Calculated properties

Formula, Symmetry, Case, Functional, Remark, Result, measured
Hf1 N2 V1, P-6m2, -, DFT-PBEsol, -, bulk modulus 294 GPa, -
ordered W0.5Mo0.5Se2, P-6m2, -1.2% biaxial strain in the (0001) plane, rev-vdW-DF2, -, calculated band-gap energy 0.93 eV, "W0.5Mo0.5Se2 (monolayer, P63/mmc): optical gap 1.57 eV (monolayer, 300 K, photoluminescence)"
I1 Na3 S1, Pm-3m, -, PBE+D3(BJ), -, conduction-band effective mass 0.28 m₀, -
Cd2 Th1, P6/mmm, -, DFT-PBEsol, doubtful, density of electronic states g(E) within roughly 0.2 eV on either side of the Fermi level 0.833 states/eV per atom; average v_F 4.349 10⁵ m/s, -
Bi1 Ge1 Sb1 Te4, -, "2D sheet, +4% uniaxial strain in its plane, at right angles to a shortest lattice vector", DFT-PBE, -, conduction-band effective mass 0.14 m₀, -
MnFe2, P-3m1, -1.5% biaxial strain in the (0001) plane, DFT (LDA), -, calculated band-gap energy 0.00 eV, -
ordered In1.5Ga0.5O3, R3, -, HSE06@PBE, -, calculated band-gap energy 2.59 eV, -
Co1 Cu1 Pt1, F-43m, -, PET-OMat-S (machine-learned potential), -, elastic stiffness c11 147.6 GPa; elastic stiffness c12 142.0 GPa; elastic stiffness c44 -5.45 GPa, -
Sc2 Se1 Te2, R3m, -, DFT (LDA), doubtful: it includes the strain energy of another functional's geometry, formation energy -1.34 eV per atom, -
Ag1 Cl5 Li4, R-3m, -, PET-OMAD-S (machine-learned potential), -, bulk modulus 36 GPa, -
Cs1 Hf2 In1 O6, P4/mmm, at 6 GPa, HSE06@PBE, -, calculated band-gap energy 1.43 eV, -
hexagonal Gd2O3, P-3m1, -, HSEsol, "doubtful: the k-points may have missed a band edge, or a crossing of bands", calculated band-gap energy 5.46 eV, Gd2O3 (Ia-3): band gap 5.4 eV (at an unstated temperature)
O3 Pb1 Zr1, Amm2, -, DFT-PBEsol, -, mean atomic volume 14.5 Å^3/atom, volume 14.36 Å³/atom (diffraction)
Cd1 Mg1 O4 Zn2, Cm, -1.5% uniaxial strain along [010], PW91, -, mean atomic volume 13.3 Å^3/atom, -
ordered Sn0.5Si0.5S2, I-4, -, PBE+D3(BJ), -, hole conductivity effective mass (directional harmonic mean) 0.792 m₀, -
Zr2SiGe, Pmmm, -, DFT-PBE, -, formation energy -0.58 eV per atom, -
WMoTe4, -, "sheet, +1.6% biaxial strain in its plane", PET-OMat-S (machine-learned potential), -, E(ε) − E(0) 6.075 meV/atom; mean normal membrane stress (tension positive) 1.598 N/m, -
Cd2SeTe, R-3m, -, DFT-PBE, -, formation energy -0.36 eV per atom, -
O3 Sc2, Ia-3, on the lattice of Lu2O3, DFT-PBEsol, -, average Sc-site bond length (6 nearest neighbors) 2.211 angstrom, -
Co5Cu, P-3m1, +1.6% biaxial strain in the (0001) plane, RPBE, -, net spin moment 1.39 μB per atom, -
kappa-Fe3AlC, -, -, DFT (LDA), -, net spin moment 0.24 μB per atom, -
Ag1 Ir1 Mo4 Pt2, Pmm2, +1.5% biaxial strain in the (001) plane, DFT (LDA), -, mean atomic volume 15.0 Å^3/atom, -
Ag1 Al1 Cu1, C2/m, +3% biaxial strain in the (001) plane, DFT (r2SCAN), -, density of electronic states g(E) within roughly 0.2 eV on either side of the Fermi level 0.226 states/eV per atom; average in-plane stress (tensile positive) -0.053 GPa, -
Ba1 Cl6 Li2 Sr1, P4/mmm, -, PBE0@PBE, -, calculated lowest direct band-gap energy E_dir 6.538 eV, -